{"formula": "PbCdPt₂Ce₂", "sg": "Cm, No. 8", "case": "+4.5% biaxial strain in the (001) plane", "xc": "DFT (PBE)", "magnetic moment per atom [Bohr magnetons per atom]": 0.2}
{"formula": "beta-tin Si", "xc": "DFT (PBEsol)", "lowest ω_opt(Γ) (< 0 if imaginary) [cm-1]": 127.6}
{"formula": "ordered Zr₀.₅Hf₀.₅Si₂", "sg": "F222, No. 22", "xc": "PET-OMat-S (machine-learned potential)", "cell volume per atom [Å³ per atom]": 17}
{"formula": "PaOBr₃", "sg": "C2/m, No. 12", "case": "+1.2% shear strain between [100] and [010]", "xc": "r2SCAN+D3(BJ)", "lowest ω_opt(Γ) (< 0 if imaginary) [cm-1]": 24.98}
{"formula": "NbTiHf₂O₈", "sg": "Cm, No. 8", "xc": "r2SCAN+rVV10", "maximum spin magnetic moment on a single atom [μB]": 0.464}
{"formula": "half-Heusler CoNbSb", "xc": "DFT-LDA", "electronic density of states near the Fermi level (within about 0.2 eV) [states/eV per atom]": 1.350, "mean Fermi speed [10⁵ m/s]": 2.226}
{"formula": "Ti₅ZrN₆", "sg": "C2/m, No. 12", "xc": "optB88-vdW", "remark": "doubtful: it includes the strain energy of another functional's geometry", "formation energy [eV/atom]": -2.1}
{"formula": "IrSrBaO₄", "sg": "I4mm, No. 107", "xc": "PW91", "electronic density of states near the Fermi level (within about 0.2 eV) [states/eV per atom]": 0.531}
{"formula": "Ga₅Pb₃", "sg": "C222, No. 21", "xc": "DFT (r2SCAN)", "electronic density of states near the Fermi level (within about 0.2 eV) [states/eV per atom]": 0.416}
{"formula": "CrB-type NiB", "case": "-0.75% uniaxial strain along [001]", "xc": "DFT-LDA", "cell volume per atom [Å³ per atom]": 8, "expt.": "unstrained NiB (Cmcm): volume = 8.02 Å³/atom (diffraction)"}
{"formula": "In₂O", "sg": "Pn3̄m, No. 224", "xc": "DFT (PBE)", "cell volume per atom [Å³ per atom]": 23}
{"formula": "Pb₂SbVO₆", "sg": "Pmm2, No. 25", "xc": "MACE-MPA-0 (machine-learned potential)", "cell volume per atom [Å³ per atom]": 16}
{"formula": "rock-salt TiC", "sg": "Fm3̄m, No. 225", "xc": "SCAN", "electronic density of states near the Fermi level (within about 0.2 eV) [states/eV per atom]": 0.127}
{"formula": "CsAlSeTe", "sg": "Fmmm", "case": "-1.5% uniaxial strain along [010]", "xc": "optB88-vdW", "cell volume per atom [Å³ per atom]": 34}
{"formula": "wurtzite ZnS", "sg": "P63mc", "case": "-2% biaxial strain in the (0001) plane", "xc": "DFT (PBE)", "εs": 9, "expt.": "unstrained ZnS (phase not stated): static permittivity = 8.7 (polycrystal, static (0 Hz))"}
{"formula": "Si2CGe", "sg": "R3m", "case": "+4.5% biaxial strain in the (0001) plane, other dimensions held", "xc": "DFT (PBEsol)", "electronic density of states near the Fermi level (within about 0.2 eV) [states/eV per atom]": 0.071, "E_strained − E_unstrained [meV/atom]": 42.42, "mean in-plane normal stress in the tension-positive convention [GPa]": 8.787}
{"formula": "CoAuAl6", "sg": "P-6m2", "xc": "PET-OMat-S (machine-learned potential)", "lowest ω_opt(Γ) (< 0 if imaginary) [cm-1]": -125.0}
{"formula": "TiGaP", "sg": "P-62m", "xc": "DFT-LDA", "remark": "doubtful: it includes the strain energy of another functional's geometry", "formation energy [eV/atom]": -0.5}
{"formula": "pyrargyrite (Ag3SbS3)", "sg": "R3c", "case": "at 1.5 GPa", "xc": "DFT (PBE)", "volume change [%]": -5.714}
{"formula": "ordered W₀.₅Mo₀.₅S₂", "case": "freestanding sheet, -1% uniaxial strain along a shortest lattice vector", "xc": "LAK", "theoretical direct band gap [eV]": 2.021}
{"formula": "Ga-I", "case": "-1.5% biaxial strain in the (001) plane", "xc": "DFT (PBEsol)", "longest center-to-vertex distance in the Ga coordination polyhedron [Å]": 2.737, "(001) out-of-plane strain [%]": 1.144}
{"formula": "CuGeAs", "sg": "F4̄3m, No. 216", "xc": "DFT-LDA", "cell volume per atom [Å³ per atom]": 17}
{"formula": "InScYN₃", "sg": "P3m1, No. 156", "xc": "DFT (PBEsol)", "remark": "without LO-TO splitting", "maximum zone-center phonon frequency (no LO-TO splitting) [cm-1]": 587}
{"formula": "In₁₄Tl₂Ru₇Gd₂", "sg": "Cmmm, No. 65", "xc": "PBE+U", "magnetic moment per atom [Bohr magnetons per atom]": 0.6}